When CdK$_{2}$Cs$_{2}$P$_{2}$ in R$\bar{3}$m is calculated with DFT-PBEsol, the harmonic mean of the directional hole effective masses is 1.282 m_e, the Hill-averaged shear modulus G$_{H}$ is 6.74 GPa, the Hill Young's modulus E$_{H}$ is 17.70 GPa, the c$_{11}$ is 25.62 GPa and the c$_{12}$ is 9.15 GPa.
When the (0 0 1) face of HgRbBr$_{3}$ in C2/m (5.1 Å film) is calculated with DFT-PBEsol, the electron affinity χ is 3.8 eV.
Measurements on GaP (P63mc) find a band gap of 2.19 eV (nanostructure, film, 10 K, photoluminescence excitation). We ran DFT-HSE06 on a substitutional niobium impurity at the gallium site in wurtzite GaP (1 in 18) and found that its calculated maximum gap around the Fermi energy is 1.409 eV, its calculated electronic gap between occupied and empty levels is 1.409 eV, its net μ$_{spin}$ per cell is 2 μ_B and its maximum local spin moment is 1.313 μ_B.
When Cu$_{2}$MgSiS$_{2}$Se$_{2}$ in Fmm2 is calculated with DFT (LDA), the calculated band-gap energy is 1.0 eV.
When the (0001) face of Ni$_{2}$PtGe$_{4}$ in R$\bar{3}$m (16.9 Å film) is calculated with DFT-r2SCAN, the DOS near E$_{F}$ (about ±0.2 eV) is 0.333 states/eV per atom.
When a substitutional nickel impurity at the cadmium site in orthorhombic CdP$_{2}$ (1 in 8) is calculated with DFT (LDA) (remark: doubtful: it includes the strain energy of another functional's geometry), the energy of substitution is 0.5 eV.
When a substitutional zirconium impurity at the titanium site in PdTiTe$_{4}$ in P$\bar{3}$m1 (1 in 4) is calculated with DFT-HSE06 (remark: doubtful: it includes the strain energy of another functional's geometry), the energy of substitution is -0.7 eV.
When the (11$\bar{2}$0) face of ordered Mg$_{0.5}$Cd$_{0.5}$S in R3m (6.1 Å film) is calculated with DFT-PBEsol, the electron affinity χ is 3.7 eV.
We ran DFT-r2SCAN on the (11$\bar{2}$0) face of AlIn$_{4}$P$_{4}$Sb in Cm (4.2 Å film) and found that its specific surface energy is 0.5 J/m².
We ran r2SCAN-L on a neutral native tin interstitial in Sn$_{2}$PdZr$_{6}$ in P31m (27-atom cell, from the pure elements) (remark: doubtful: it includes the strain energy of another functional's geometry) and found that its defect formation enthalpy ΔH$_{f}$ is 1.5 eV.
We ran DFT-HSE06 on a neutral tellurium vacancy (site 1 of 3) in ordered CdSe$_{0.5}$Te$_{0.5}$ in Pmm2 (24-atom cell) and found that its calculated maximum gap around the Fermi energy is 1.403 eV and its calculated electronic gap between occupied and empty levels is 1.403 eV.
When a neutral gallium vacancy (site 3 of 3) in Ga$_{8}$PdMg$_{2}$ in P4/mmm (33-atom cell) is calculated with HSEsol, the DOS near E$_{F}$ (about ±0.4 eV) is 0.308 states/eV per atom.